CuInSe2, sheet, on the lattice of CuInTe2
functional: GGA-PBE
mean NN distance: 2.658 Å
thickness excluding van der Waals radii: 3.090 Å
mean distance between the selenium site and the 4 closest atoms: 2.658 Å

hexagonal Mo5HfN6 [P-6m2]
functional: GGA-PBEsol
heat of formation: -0.56 eV per atom

CrFe4 [C2/m], +3.6% uniaxial strain along [001]
functional: GGA-PBEsol
remark: doubtful
V/N: 11.2 Å^3/atom

Rb2PdCl4 [P4/mmm], on the lattice of Cs2PdCl4
functional: HSE06@PBE
calculated minimum direct band gap: 3.295 eV

monoclinic Ga6N5P [Cm], under uniaxial strain of +1.5% in the [010] direction
functional: MACE-MPA-0 (machine-learned potential)
V/N: 13.2 Å^3/atom

tetragonal Si2CGe [P-4m2]
functional: GGA-PBE
a-axis lattice constant: 3.451 Å
unit cell dimension c: 5.137 Å
crystal density: 3.822 g/cm3
mean NN distance: 2.079 Å

monoclinic ordered Sn0.375Si0.625 [Pm]
functional: GGA-PBE
Debye characteristic temperature from elastic data: 352.3 K

Tl3NbS2Se2 [Fmm2]
functional: DFT-LDA
orientationally averaged effective hole mass (harmonic average): 0.484 mₑ

BiSbSeTe2, sheet
functional: DFT-LDA
calculated minimum direct band gap: 0.999 eV

monoclinic AlSbO4 [P21], under 1.5 GPa
functional: GGA-PBE
crystal density: 3.290 g/cm3
mean NN distance: 1.774 Å
shortest interatomic distance involving Al: 1.741 Å

AlW [Cmmm], on the lattice of TiW
functional: GGA-PBEsol
remark: without LO-TO splitting
highest Γ-point phonon frequency: 335 1/cm

rhombohedral BiSbSTe2 [R3m]
functional: PBE+D3(BJ)
remark: without LO-TO splitting
highest Γ-point phonon frequency: 196 1/cm

tetragonal Hf2PbBaO6 [P4/mmm]
functional: GGA-PBE
remark: doubtful
orientationally averaged effective hole mass (harmonic average): 1.548 mₑ

spinel CdIn2O4 [Fd-3m], -0.75% biaxial strain in the (001) plane
functional: PET-MAD-S 1.6 (machine-learned potential)
V/N: 13.8 Å^3/atom
measured: unstrained CdIn2O4 (Fd-3m): volume 13.75 Å³/atom (diffraction)

delafossite AlAuO2 [R-3m]
functional: SevenNet-0 (machine-learned potential)
lowest q = 0 optical phonon frequency ν_opt (minus sign if imaginary): 100.8 1/cm

monoclinic Al5GaP3Sb3 [Cm], under uniaxial strain of +1% in the [010] direction
functional: PET-OMat-S (machine-learned potential)
E(ε) − E(0): 0.667 meV per atom
σ (uniaxial, tension positive): 0.828 GPa

tetragonal Y2O3 [P-421c], biaxially strained by +2.4% in the (110) plane, cell otherwise fixed
functional: HSE06@PBE
calculated minimum direct band gap: 4.888 eV
measured: unstrained Y2O3 (Ia-3): band gap 5.6 eV (approximate)

hexagonal ordered Ta0.25Nb0.75N [P-6m2]
functional: MACE-MPA-0 (machine-learned potential)
C44: 169.7 GPa

CdZnTe2 [P-4m2]
functional: Stillinger-Weber (force field)
remark: without LO-TO splitting
highest Γ-point phonon frequency: 262 1/cm

cubic Cu [Fm-3m]
functional: GGA-PBE
V/N: 12.1 Å^3/atom
measured: volume 11.81 Å³/atom (diffraction)

orthorhombic InTl2Cl3 [Cmmm]
functional: PET-MAD-S 1.6 (machine-learned potential)
V/N: 28.1 Å^3/atom

Pb2ZrTiO6 [Pmm2]
functional: GGA-PBE
remark: doubtful
conduction-band effective mass: 1.01 mₑ

CoSi2 [P6/mmm]
functional: GFN1-xTB (tight binding)
V/N: 13.3 Å^3/atom
measured: CoSi2 (Fm-3m): volume 12.87 Å³/atom (diffraction)

rhombohedral MnCaSSe [R3m]
functional: AM05
remark: not the ground state
largest single-site spin moment (m_max): 4.420 μ_B